First-principles data

Crystal  Space group  Case  Functional  Remark  Result  expt.
Na2ZnSiTe4  I-4, #82  -  evGW0@r2SCAN  -  theoretical smallest direct gap 3.188 eV  -
KGaS2  I4/mcm  -  PBEsol  -  mean electronic relative permittivity 4.872; long-wavelength refractive index (mean over directions) 2.207; birefringence (extraordinary less ordinary index) 0.294  -
Rb2AgTeH  P4/mmm, #123  -  PET-MAD-S 1.6 (machine-learned potential)  -  volume 29.8 Å³ per atom  -
Ca2LaTaO6  R-3, #148  at 10 GPa  PBEsol  -  volume 13.3 Å³ per atom  -
Zr3GeO8  I-42m, #121  +1% isotropic strain within the (110) plane  HSE06+BSE  -  binding energy of the lowest direct exciton 0.591 eV; energy of the lowest bright exciton 5.463 eV; refractive index at 589 nm with excitons 2.237  -
Rh6Al2B  Fm-3m  -  TM  -  density of states within about 0.2 eV of the Fermi level 0.707 states/eV per atom  -
Hg2Zn3S2Te3  R3m, #160  -0.5% isotropic strain within the (10-10) plane  Stillinger-Weber (force field)  without LO-TO splitting  highest zone-center phonon 404 cm⁻¹  -
Fe2Bi2O7  C2/m, #12  -  rev-vdW-DF2  doubtful: the gap is so narrow that the bands may be crossed or inverted  theoretical band gap 0.14 eV  -
GaAl3N4  P-43m, #215  -0.75% isotropic strain within the (111) plane  B3LYP  -  theoretical band gap 5.28 eV  GaAl3N4 (alloy, P63mc): band gap 5.2 eV (film, doped, 295 K, photoluminescence)
PbSiGe2  Pmm2  -  r²SCAN  -  density 6.040 g/cm³; mean distance to the nearest neighbour 2.520 Å; lattice constant a 4.156 Å; lattice constant b 4.195 Å; lattice constant c 6.001 Å; mean distance from the Pb site to its 4 nearest neighbours 2.662 Å  -
Tl2PdHgCl6  C2/m, #12  -  PBEsol  -  volume 27.8 Å³ per atom  -
Rb3BAs2  C2/c, #15  at 4.5 GPa  MS0  -  volume 29.7 Å³ per atom  Rb3BAs2 (C2/c) at ambient pressure: volume 34.62 Å³/atom (diffraction)